Simulation summary

Task: estimate the PBE result for PrSn (space group Pm-3m) (remark: 4f moments left out).
Answer: net magnetization 0.00 μB/atom

Q: What does HSE06 give for cubic sodium indium fluoride (Na₃InF₆) (space group Fm-3m, no. 225)?
A: The net magnetization is 0.00 μB/atom.

Task: estimate the r²SCAN result for tetragonal BaCu₂O₄Si (space group I4/mcm, no. 140).
Answer: net magnetization 0.00 μB/atom

Q: What does r2SCAN+rVV10 give for Re2SiAs2 (space group P-4c2)?
A: The net magnetization is 0.00 μB/atom.

Q: What does r2SCANh give for alpha-AgF₂?
A: The net magnetization is 0.00 μB/atom.

Task: estimate the PBE result for cubic intermetallic Ta₄MoOs₃ (space group Im-3m, no. 229).
Answer: net magnetization 0.00 μB/atom

Task: estimate the r2SCAN+U result for cubic potassium thallium chromium fluoride (KTl₂CrF₆) (space group Fm-3m, no. 225).
Answer: net magnetization 0.30 μB/atom

Task: estimate the r2SCANh result for tetragonal lithium thallium oxide (Li₃TlO₂) (space group P4/nmm, no. 129).
Answer: net magnetization 0.00 μB/atom

Task: estimate the r²SCAN result for tetragonal rhodium cadmium hydride (RhCd₂H) (space group P4/mmm, no. 123).
Answer: net magnetization 0.00 μB/atom

Task: estimate the r²SCAN result for triclinic Cu₉Na₆O₃₂P₈ (space group P-1, no. 2) (remark: the magnetic order is undecided).
Answer: net magnetization 0.02 μB/atom

Task: estimate the r²SCAN result for orthorhombic intermetallic Ca₂Pt₂Tl (space group Immm, no. 71).
Answer: net magnetization 0.00 μB/atom

Task: estimate the r2SCAN+U result for tetragonal F₈Fe₂Mn₃O₂ (space group P4₂/mnm, no. 136).
Answer: net magnetization 0.33 μB/atom

Q: What does PBE give for KRhS2 (space group R-3m)?
A: The net magnetization is 0.00 μB/atom.

Task: estimate the PBE result for orthorhombic calcium lanthanum telluride (CaLaTe₂) (space group Pmmn, no. 59).
Answer: net magnetization 0.00 μB/atom

Task: estimate the r²SCAN result for rhombohedral Gd₂MgS₃Se (space group R-3m, no. 166).
Answer: net magnetization 0.00 μB/atom

Q: What does PBE give for Tl3BSe3 (space group P21/m)?
A: The net magnetization is 0.00 μB/atom.

Q: What does r²SCAN give for orthorhombic O₄RhSb (space group Pnc2, no. 30)?
A: The net magnetization is 0.00 μB/atom.

Task: estimate the r²SCAN result for cubic iron cobalt gallium silicide (FeCoGaSi) (space group F-43m, no. 216).
Answer: net magnetization 0.00 μB/atom

Task: estimate the r²SCAN result for EuHfN2 (space group R-3m).
Answer: net magnetization 0.00 μB/atom

Task: estimate the r2SCAN+U result for beta-Ni₂O₇P₂.
Answer: net magnetization 0.00 μB/atom

Q: What does r2SCAN+D4 give for CH3SCl5 (space group P-1)?
A: The net magnetization is 0.00 μB/atom.

Task: estimate the r²SCAN result for monoclinic lithium copper rhenium oxide (Li₅Cu₃Re₈O₃₂) (space group P2, no. 3).
Answer: net magnetization 0.00 μB/atom

Q: What does r²SCAN give for hexagonal cerium hafnium nickel boride (CeHfNi₈B₂) (space group P6/mmm, no. 191)?
A: The net magnetization is 0.00 μB/atom.

Task: estimate the r2SCAN+rVV10 result for Cs2LiAcBr6 (space group Fm-3m).
Answer: net magnetization 0.00 μB/atom

Q: What does PBE give for YRh2Si2 (space group I4/mmm)?
A: The net magnetization is 0.00 μB/atom.

Task: estimate the r²SCAN result for rhombohedral EuF₆Si (space group R-3, no. 148) (remark: the magnetic order is undecided).
Answer: net magnetization 0.88 μB/atom

Q: What does r²SCAN give for trigonal intermetallic Sc₂Pt₂In (space group P3m1, no. 156)?
A: The net magnetization is 0.00 μB/atom.

Q: What does r²SCAN give for tetragonal cobalt zinc carbide (Co₁₂Zn₄C₃) (space group P4/mmm, no. 123)?
A: The net magnetization is 0.34 μB/atom.

Task: estimate the PBE result for rhombohedral scandium tantalum cobalt antimonide (ScTaCo₂Sb₂) (space group R3m, no. 160).
Answer: net magnetization 0.00 μB/atom

Q: What does PBE0 give for tetragonal potassium lithium scandium antimonide (K₂LiScSb₂) (space group P-4m2, no. 115)?
A: The net magnetization is 0.00 μB/atom.

Task: estimate the r2SCAN+rVV10 result for monoclinic lithium copper oxide (Li₂CuO₂) (space group P2₁/c, no. 14).
Answer: net magnetization 0.00 μB/atom
Experiment gives Li2CuO2 (Immm) a saturation moment per atom of 0.198 μB (single crystal, in a saturating field, 1.45 K, pulsed-field magnetization to 60 T).

Task: estimate the r²SCAN result for YMnFe4S4 (space group P2/m).
Answer: net magnetization 1.60 μB/atom